First-principles data

Task: estimate the PET-MAD-S 1.6 (machine-learned potential) result for Ag$_2$Rb$_5$KBr$_4$ in C2/m.
Answer: bulk modulus B$_0$ 10 GPa

Task: estimate the DD-RSH-CAM result for SnH2F2 in C2/c.
Answer: theoretical lowest direct band-gap energy E$_{dir}$ 8.755 eV

Q: What does HSE06 hybrid DFT give for In$_2$ScYN$_4$ in I-4m2 (on the lattice of YScGa2N4)?
A: The photon energy at which the absorption coefficient reaches 10 μm⁻¹ is 4.232 eV, the reflectivity R(λ = 589 nm) is 20.15 %, the n(589 nm) is 2.629, the optical extinction coefficient at a wavelength of 589 nm is 0.000, the n(193 nm) is 2.898 and the optical extinction coefficient at a wavelength of 193 nm is 1.440.

Q: What does DFT (PBEsol) give for GaBN2 in P3m1?
A: The V/N is 8.6 A^3/atom.

Task: estimate the HSE06 hybrid DFT result for Y$_6$O$_3$N$_2$ in C2/m.
Answer: formation energy -2.28 eV per atom

Experiment gives RuZrSi (P-62m) a volume of 15.78 Å³/atom (diffraction).
Q: What does DFT (PBEsol) give for RuZrSi in P-62m?
A: The V/N is 15.6 A^3/atom.

Q: What does HSE06 hybrid DFT give for FeNi in R-3m (remark: doubtful: it includes the strain energy of another functional's geometry)?
A: The formation energy is 0.00 eV per atom.

Task: estimate the MACE-MPA-0 (machine-learned potential) result for NbTi$_4$CN$_4$ in R3m.
Answer: V/N 9.9 A^3/atom

Task: estimate the PET-OMat-S+D3(BJ) (machine-learned potential) result for BaFeSeO6 in P312 (on the lattice of BaFeTeO6).
Answer: Hill-averaged shear modulus G$_H$ 33.55 GPa, VRH Young's modulus 86.48 GPa, second-order elastic constant C$_{11}$ 141.8 GPa, second-order elastic constant C$_{12}$ 68.44 GPa, second-order elastic constant C$_{13}$ 27.60 GPa and second-order elastic constant C$_{33}$ 103.4 GPa

Q: What does rev-vdW-DF2 give for Mo$_3$TaS$_5$Te$_3$ in Pm?
A: The formation energy is -0.75 eV per atom.

Task: estimate the r2SCAN meta-GGA result for Mn$_3$NbHf$_2$ in R-3m.
Answer: DOS within ~0.2 eV of E$_F$ 0.643 states/eV per atom, spin polarisation of the electronic states near the Fermi level -19.35 %, Hill-averaged shear modulus G$_H$ 70.89 GPa, VRH Young's modulus 177.9 GPa, second-order elastic constant C$_{11}$ 242.8 GPa and second-order elastic constant C$_{12}$ 59.74 GPa

Task: estimate the PET-OMat-S (machine-learned potential) result for Rh7Zn in Fm-3m.
Answer: formation energy -0.08 eV per atom

Task: estimate the DFT-LDA result for SrPbSbBr in R3m.
Answer: average electron effective mass 0.23 m_0

Q: What does GLLB-SC give for SrSnSe2 in Cm?
A: The average electron effective mass is 0.23 m_0.

Task: estimate the HISS result for KHoSe$_2$ in R-3m (on the lattice of HoTlSe2).
Answer: theoretical energy gap 2.93 eV

Task: estimate the MACE-MPA-0 (machine-learned potential) result for SnRhHfLi in F-43m.
Answer: formation energy -0.73 eV per atom